When K$_{2}$Ca$_{2}$Si$_{2}$O$_{7}$ (P6$_{3}$/mmc) is calculated with HSE06 hybrid DFT, the calculated energy band gap is 4.42 eV.

When LiCuIn$_{4}$ (I4/mcm) is calculated with r2SCAN meta-GGA, the calculated energy band gap is 0.00 eV.

We ran HSE06 hybrid DFT on RhSi$_{29}$N$_{40}$ (Pm) and found that its calculated energy band gap is 1.72 eV.

When Cs3In2Cl9 (R-3c) is calculated with HSE06 hybrid DFT, the calculated energy band gap is 5.03 eV.

When SrPbSiO$_{4}$ (P2$_{1}$2$_{1}$2$_{1}$) is calculated with G0W0 with spin-orbit coupling, the calculated energy band gap is 5.44 eV.

We ran r2SCAN+rVV10 on ZnInPSe (R3m) and found that its calculated energy band gap is 1.29 eV.

We ran r2SCAN+rVV10 on ScBC (Cmcm) and found that its calculated energy band gap is 0.00 eV.

Experimentally, NbS2 (P63/mmc) has a band gap of 0 eV (a metal, no gap). When 2H-NbS2 (P63/mmc) is calculated with r2SCAN+rVV10, the calculated energy band gap is 0.18 eV.

When ZrTaN$_{3}$ (Pnma) (start: HSE06) is calculated with GW (G0W0 from HSE06), the calculated energy band gap is 0.55 eV.

When SmPO$_{4}$ (P2$_{1}$/c) is calculated with HSE06 hybrid DFT (remark: 4f levels left out), the calculated energy band gap is 7.59 eV.

When Ba2SiTe2S2 (P21/m) is calculated with HSE06 hybrid DFT, the calculated energy band gap is 2.09 eV.

When Ag2PdPt3S8 (P2/m) is calculated with HSE06 hybrid DFT, the calculated energy band gap is 0.77 eV.

When LiInSe2 (Pna21) is measured, the band gap is 2.83 eV (298 K). When chalcopyrite LiInSe2 (I-42d) is calculated with HSE06 hybrid DFT, the calculated energy band gap is 2.57 eV.

When Ag$_{2}$MgGeSe$_{4}$ (I$\bar{4}$) is calculated with HSE06 with spin-orbit coupling, the calculated energy band gap is 1.52 eV.

When CaSnSe$_{2}$ (I4$_{1}$/amd) is calculated with HSE06 hybrid DFT, the calculated energy band gap is 0.92 eV.

When In$_{4}$Se$_{3}$S$_{2}$ (C2/m) is calculated with r2SCANh, the calculated energy band gap is 0.49 eV.

When Al(SH)S (Cmc2$_{1}$) is calculated with HSE06 hybrid DFT, the calculated energy band gap is 2.81 eV.

When CaGeI$_{4}$ (C2/m) is calculated with G0W0 with spin-orbit coupling, the calculated energy band gap is 3.45 eV.

We ran HSE06 hybrid DFT on C$_{2}$N$_{2}$Se (Cmce) and found that its calculated energy band gap is 4.84 eV.

We ran r2SCAN meta-GGA on CdSiN$_{2}$ (Pna2$_{1}$) and found that its calculated energy band gap is 1.99 eV.

In the lab, NbAs (I41md) shows a band gap of 0 eV (a metal, no gap). When NbAs (Fm-3m) (no spin) is calculated with r2SCAN meta-GGA, the calculated energy band gap is 0.00 eV.

We ran r2SCAN meta-GGA on Re$_{2}$Co$_{21}$B$_{6}$ (Fm$\bar{3}$m) and found that its calculated energy band gap is 0.00 eV.

We ran r2SCAN meta-GGA on Sc$_{2}$GaAs (Cmcm) and found that its calculated energy band gap is 0.00 eV.

Experimentally, Li2BaSnS4 (I-42m) has a band gap of 3.07 eV (tetragonal). When Li$_{2}$BaSnS$_{4}$ (I$\bar{4}$2m) is calculated with G0W0 with spin-orbit coupling, the calculated energy band gap is 4.35 eV.

We ran HSE06 hybrid DFT on Ag$_{18}$RhN$_{6}$Se$_{5}$O$_{18}$ (P1) and found that its calculated energy band gap is 0.92 eV.

When ZnIn$_{2}$SnO$_{6}$ (Ibca) is calculated with HSE06 hybrid DFT, the calculated energy band gap is 2.69 eV.

When BaMg$_{7}$Zn$_{56}$O$_{64}$ (Cm) is calculated with HSE06 hybrid DFT, the calculated energy band gap is 2.81 eV.

We ran r2SCAN meta-GGA on Sc$_{8}$OsAu$_{2}$ (C2/m) and found that its calculated energy band gap is 0.00 eV.

Experiment gives Mg3SbN (Pm-3m) a smallest direct gap of 1.3 eV (film, 295 K, optical absorption onset). We ran r2SCAN+rVV10 on Mg$_{3}$SbN (Pm$\bar{3}$m) and found that its calculated energy band gap is 1.22 eV.

We ran r2SCAN meta-GGA on Lu$_{3}$Ge$_{4}$ (Cmcm) and found that its calculated energy band gap is 0.00 eV.

We ran HSE06 hybrid DFT on Rb$_{4}$SrI$_{6}$ (R$\bar{3}$c) and found that its calculated energy band gap is 4.80 eV.

When Cu4ZnP10 (R3m) is calculated with HSE06 hybrid DFT, the calculated energy band gap is 0.29 eV.